With HSE06, we obtain for In5AlN4P2 (R3) a calculated band gap of 0.00 eV. With rVV10, we obtain for C7H7N5O2S (P-1) (at 3 GPa) a volume of 9.1 Å³/atom. In the lab, C7H7N5O2S (P-1) at ambient pressure shows a volume of 10.99 Å³/atom (296 K, diffraction). With PBEsol, we obtain for monoclinic ordered Ba₀.₅Sr₀.₅BiO₃ (Cm) a formation energy of -1.88 eV/atom. Calculations on rhombohedral Co₄NiCu₃ (R3̄m) (at 7.5 GPa) with r²SCAN yield a net magnetic moment of 0.95 μB/atom.